First-principles data

Compound  Space group  Case  Theory  Volume [Å³ per atom]  experimental value
NaLiSc2S4  P3m1  under 4 GPa  DFT-r2SCAN  18  -
CaRu2S5O  Cm  uniaxially strained by +1% along [100]  DFT-PBEsol  16  -
C5H5Cl3Ti  P21/m  under 1.5 GPa  rVV10  13  C5H5Cl3Ti (P21/m) at ambient pressure: volume 14.71 Å³/atom (296 K, diffraction)
HfMoCo2Si4  Pmmm  -  DFT-HSE06  13  -
Ti5Al  Cmmm  ε_biax = +1.6% in the (001) plane  DFT-PBEsol  17  -
Ag2ZnO4  Fd-3m  -  SevenNet-l3i5 (machine-learned potential)  13  -
Lu3InC  Pm-3m  +1.6% biaxial strain in the (110) plane  DFT-PBEsol  22  -
BaGe2Te3  P-3m1  -  DFT-PBEsol  31  -